Within DFT-LDA, KBiW2O8 in I-4, tetragonal (fixed AgBiW2O8 cell) is found to have a calculated E_gap of 2.96 eV.

Within r2SCAN meta-GGA, Ba2PdO3 in Immm, orthorhombic is found to have a volume of 17.5 Å3/atom. When it is measured, the volume is 17.39 Å³/atom (diffraction).

Sb3Al2N5 in I-4m2, tetragonal was studied in HSE06 hybrid DFT, where its mean density of states in a window of roughly ±0.2 eV centred on E_F equals 0.147 states/eV per atom.

Ba2Te2SeS in P1, triclinic (biaxially strained by +2.4% in the (001) plane, cell otherwise fixed) was studied in GGA-PBEsol, where its energy difference ΔE with respect to the unstrained lattice equals 9.995 meV/atom and its average of the two in-plane principal stresses (tension taken as positive) equals 1.750 GPa.

Within r2SCAN+rVV10, CdIn2SiAs4 in I-42m, tetragonal is found to have a formation energy of -0.27 eV/atom.

Within GGA-PBEsol, Ti6NbMoC4 in R3m, rhombohedral is found to have an incompressibility of 170 GPa.

Within r2SCAN meta-GGA, Na2SnCl4F2 in C2/m, monoclinic is found to have a static dielectric constant κ of 6.3.

NaSrTeI in R3m, rhombohedral was studied in PBEsol0, where its calculated E_g^dir equals 3.922 eV.

Mg2CdSe3 in Cc, monoclinic was studied in r2SCAN meta-GGA, where its volume equals 27.1 Å3/atom.

Within PET-OMat-S (machine-learned potential), Ca2Pd2CoNiP4 in C222, orthorhombic is found to have an incompressibility of 112 GPa.

Within BEEF-vdW, Co5Al4Ge in P4/mmm, tetragonal (uniaxial strain ε = +1% along [001]) is found to have a calculated E_gap of 0.00 eV.

Within r2SCAN meta-GGA, Cd2HgSTe2 in Imm2 is found to have a volume of 31.9 Å3/atom.

Within PET-OMat-S (machine-learned potential), GdCuMnGe2 in I-4m2, tetragonal is found to have an incompressibility of 87 GPa.

Within GGA-PBEsol, V2Mn3Si in R-3m (remark: without LO-TO splitting) is found to have a top zone-centre optical mode of 584 cm⁻¹.

SrPb2Bi in P4/mmm, tetragonal ((110) plane strained biaxially by -0.8%) was studied in LDA (VWN), where its mean density of states in a window of roughly ±0.2 eV centred on E_F equals 0.567 states/eV per atom and its average Fermi velocity equals 6.193 10⁵ m/s.

Within DFT-LDA, MgAl2Se4 in I-42m is found to have an incompressibility of 42 GPa.